Q: What does PET-OMat-S (machine-learned potential) give for Sr5AsP7 (space group Cm) (remark: without LO-TO splitting)?
A: The ω_max(Γ) is 417 cm^-1.

Q: What does DFT (PBEsol) give for the barium strontium gallium germanide BaSrGaGe (space group Amm2) (remark: without LO-TO splitting)?
A: The ω_max(Γ) is 180 cm^-1.

Q: What does DFT (PBEsol) give for the Zr-Zn-Ga compound ZrZnGa2 (space group P4/mmm) (remark: without LO-TO splitting)?
A: The ω_max(Γ) is 243 cm^-1.

Task: estimate the DFT (r2SCAN) result for Fe2Pt3Ni (space group C2/m) (remark: without LO-TO splitting).
Answer: ω_max(Γ) 232 cm^-1

Task: estimate the r2SCAN+D3(BJ) result for HfTi4S3Se7 (space group P3m1) (using the HfSn4S3Se7 cell parameters) (remark: without LO-TO splitting).
Answer: ω_max(Γ) 300 cm^-1

Task: estimate the hybrid DFT (HSE06) result for PtNi2Si4 (space group R-3m) (at 3 GPa) (remark: without LO-TO splitting).
Answer: ω_max(Γ) 400 cm^-1

Task: estimate the DFT (PBEsol) result for full-Heusler TiRu2Sn (remark: without LO-TO splitting).
Answer: ω_max(Γ) 228 cm^-1

Task: estimate the DFT (PBEsol) result for Ga6PSb5 (space group Pmm2) (remark: without LO-TO splitting).
Answer: ω_max(Γ) 333 cm^-1

Q: What does DFT (PBEsol) give for BaSr3Co2Pd2N2 (space group Fmmm) (remark: without LO-TO splitting)?
A: The ω_max(Γ) is 868 cm^-1.

Q: What does PBE0 give for MgCuF4 (space group P21/c) (remark: without LO-TO splitting)?
A: The ω_max(Γ) is 545 cm^-1.

Q: What does DFT (r2SCAN) give for YRhC2 (space group Amm2) (remark: without LO-TO splitting)?
A: The ω_max(Γ) is 1430 cm^-1.

Q: What does DFT (r2SCAN) give for the Nb-Cu compound NbCu (space group P4/mmm) (remark: without LO-TO splitting)?
A: The ω_max(Γ) is 234 cm^-1.

Q: What does HSE06+D3(BJ) give for the lanthanum bromide LaBr2 (space group R3m) (biaxially strained by -1.2% in the (0001) plane) (remark: without LO-TO splitting)?
A: The ω_max(Γ) is 198 cm^-1.

Q: What does GFN1-xTB (tight binding) give for zinc-blende SiGe (+3.6% [001] uniaxial strain) (remark: without LO-TO splitting)?
A: The ω_max(Γ) is 324 cm^-1.
Experimentally, Si0.5Ge0.5 (diamond-type random alloy, Fd-3m) has a highest zone-centre phonon of 490 cm⁻¹ (film, 300 K, Raman scattering).

Q: What does hybrid DFT (HSE06) give for the Au-Al compound Au3Al (space group P4/mmm) (remark: without LO-TO splitting)?
A: The ω_max(Γ) is 163 cm^-1.

Task: estimate the MACE-MPA-0+D3(BJ) (machine-learned potential) result for the barium hafnium zirconium oxide Ba2HfZrO6 (space group Fm-3m) (remark: without LO-TO splitting).
Answer: ω_max(Γ) 777 cm^-1

Task: estimate the r2SCAN+D3(BJ) result for SnPtS2Se2 (space group C2/m) (remark: without LO-TO splitting).
Answer: ω_max(Γ) 327 cm^-1

Q: What does MACE-MPA-0 (machine-learned potential) give for the Ta-Pd compound TaPd2 (space group Cmcm) (remark: doubtful; without LO-TO splitting)?
A: The ω_max(Γ) is 209 cm^-1.

Q: What does hybrid DFT (HSE06) give for CrSbF6 (space group R-3) (shear strain of +1.5% between the [1-100] and [0001] directions) (remark: without LO-TO splitting)?
A: The ω_max(Γ) is 596 cm^-1.

Q: What does DFT (PBEsol) give for Nb3CN2 (space group I4/mmm) (remark: without LO-TO splitting)?
A: The ω_max(Γ) is 649 cm^-1.

Q: What does PET-OMat-S (machine-learned potential) give for the aluminum selenide Al2Se3 (space group R-3c) (using the Cr2Se3 cell parameters) (remark: without LO-TO splitting)?
A: The ω_max(Γ) is 365 cm^-1.

Q: What does DFT (PBEsol) give for V3Ge2Sn (space group Imm2) (remark: doubtful: it relaxed to a cell whose proportions differ from the given one's by over 8%; without LO-TO splitting)?
A: The ω_max(Γ) is 345 cm^-1.

Q: What does optB88-vdW give for the lead cadmium sulfide Pb2CdS3 (space group Immm) (remark: without LO-TO splitting)?
A: The ω_max(Γ) is 223 cm^-1.

Task: estimate the hybrid DFT (HSE06) result for the La-Pt-Sn compound LaPtSn (space group P-6m2) (remark: without LO-TO splitting).
Answer: ω_max(Γ) 176 cm^-1

Q: What does DFT (r2SCAN) give for K2NiF4-type Ca2SiO4 (+2% biaxial strain parallel to (100), zero out-of-plane strain) (remark: without LO-TO splitting)?
A: The ω_max(Γ) is 729 cm^-1.

Q: What does DFT (PBEsol) give for K2SnSTe2 (space group P3m1) (remark: without LO-TO splitting)?
A: The ω_max(Γ) is 219 cm^-1.

Task: estimate the DFT (PBEsol) result for YAgSeS (space group P3m1) (+1% biaxial strain parallel to (0001), zero out-of-plane strain) (remark: without LO-TO splitting).
Answer: ω_max(Γ) 314 cm^-1

Task: estimate the PET-MAD-S 1.6 (machine-learned potential) result for the Ti-Ir compound Ti2Ir (space group I4/mcm) (using the Zr2Ir cell parameters) (remark: without LO-TO splitting).
Answer: ω_max(Γ) 179 cm^-1

Task: estimate the DFT (r2SCAN) result for the Mo-Pt-Al compound MoPt3Al2 (space group P4/mmm) (remark: without LO-TO splitting).
Answer: ω_max(Γ) 356 cm^-1

Task: estimate the SevenNet-l3i5 (machine-learned potential) result for the zirconium titanium antimonide Zr2TiSb (space group P4/mmm) (remark: without LO-TO splitting).
Answer: ω_max(Γ) 143 cm^-1

Q: What does DFT (r2SCAN) give for the Ba-La-Cu compound BaLaCu4 (space group P6/mmm) (remark: without LO-TO splitting)?
A: The ω_max(Γ) is 160 cm^-1.

Q: What does DFT (r2SCAN) give for the zirconium tantalum niobium germanide Zr2TaNbGe2 (space group Immm) (biaxially strained by +1.5% in the (001) plane) (remark: without LO-TO splitting)?
A: The ω_max(Γ) is 257 cm^-1.